Experimentally, SrO2 (I4/mmm) has a volume of 13.76 Å³/atom (diffraction). r2SCAN predicts that the strontium oxide SrO2 (space group C2) has a volume of 15.2 Å3/atom.
r²SCAN+U predicts that the sodium praseodymium chloride NaPr2Cl6 (space group P42/m) has a volume of 24.8 Å3/atom.
r²SCAN+rVV10 predicts that CaSnC2O6 (space group P21/c) has a volume of 13.2 Å3/atom.
r2SCAN gives W3Co2Al (space group P2/c) a volume of 13.6 Å3/atom.